When Al$_2$Co (P$\bar{3}$m1, no. 164) is calculated with PBE, the mean atomic volume is 14 Å³ per atom. We ran PBE+D3(BJ) on Sn$_2$TiSe$_6$ (R$\bar{3}$, no. 148) and found that its mean atomic volume is 24 Å³ per atom. We ran SevenNet-0 (machine-learned potential) on Rb$_2$FBr (P4/mbm, no. 127) and found that its mean atomic volume is 32 Å³ per atom. We ran PBEsol on ordered KCl$_{0.6}$Br$_{0.4}$ (R$\bar{3}$m, no. 166) and found that its mean atomic volume is 32 Å³ per atom. We ran LDA on AlGaO3 (Cm) and found that its mean atomic volume is 10 Å³ per atom. We ran PBE on ordered Na$_{0.5}$Li$_{0.5}$Ba$_{0.5}$Sr$_{0.5}$H$_3$ (I$\bar{4}$m2, no. 119) and found that its mean atomic volume is 13 Å³ per atom. When ε-tricopper antimonide (Pmmn, no. 59) is calculated with PBE, the mean atomic volume is 15 Å³ per atom. We ran r2SCAN on Cd$_2$Ni$_3$Ti$_3$Si (Amm2, no. 38) and found that its mean atomic volume is 15 Å³ per atom. When Pb3S2Se (Immm) is calculated with PBEsol, the mean atomic volume is 27 Å³ per atom. Measurements on SbI3 (R-3) find a volume of 42.20 Å³/atom (diffraction). When rhombohedral antimony triiodide is calculated with rev-vdW-DF2, the mean atomic volume is 42 Å³ per atom. When Tl$_3$TaSe$_4$ (thallium tantalum selenide) (I$\bar{4}$3m, no. 217) is calculated with PBE, the mean atomic volume is 33 Å³ per atom. We ran PBEsol on GaThSi (I$\bar{4}$m2, no. 119) and found that its mean atomic volume is 21 Å³ per atom. We ran PBEsol on ordered Hf$_{0.5}$Ti$_{0.5}$GeO$_4$ (Immm, no. 71) and found that its mean atomic volume is 10 Å³ per atom. Measurements on PtSi (Pnma) find a volume of 14.95 Å³/atom (diffraction). When orthorhombic platinum silicide (Pnma, no. 62) is calculated with PET-OMat-S (machine-learned potential), the mean atomic volume is 15 Å³ per atom. When Ge2Si (Pmn21) is calculated with MACE-MPA-0 (machine-learned potential), the mean atomic volume is 22 Å³ per atom. When Zn3S2Se (Imm2) is calculated with LDA, the mean atomic volume is 19 Å³ per atom. When BiSbP$_2$O$_{10}$ (P$\bar{1}$, no. 2) is calculated with PBE, the mean atomic volume is 14 Å³ per atom. We ran PBE+D3(BJ) on ordered Sn$_{0.5}$Ge$_{0.5}$SSe (Pm, no. 6) and found that its mean atomic volume is 22 Å³ per atom. When ordered Ga$_{0.5}$Al$_{0.5}$P (P3m1, no. 156) is calculated with SevenNet-0+D3(BJ) (machine-learned potential), the mean atomic volume is 20 Å³ per atom. We ran rev-vdW-DF2 on PtSnSe$_4$ (P2/c, no. 13) and found that its mean atomic volume is 24 Å³ per atom. In the lab, Mg3Au (P63/mmc) shows a volume of 19.72 Å³/atom (diffraction). When Mg$_3$Au (P6$_3$/mmc, no. 194) is calculated with r2SCAN, the mean atomic volume is 19 Å³ per atom. When DyVO4 (I41/amd) is measured, the volume is 13.34 Å³/atom (diffraction). We ran PBEsol on DyVO4 (I41/amd) and found that its mean atomic volume is 13 Å³ per atom. When Sb3Al2GaP2As4 (Cm) is calculated with MACE-MPA-0 (machine-learned potential), the mean atomic volume is 25 Å³ per atom. When ordered Cd$_{0.5}$Zn$_{0.5}$O (Cm, no. 8) is calculated with MACE-MPA-0+D3(BJ) (machine-learned potential), the mean atomic volume is 14 Å³ per atom.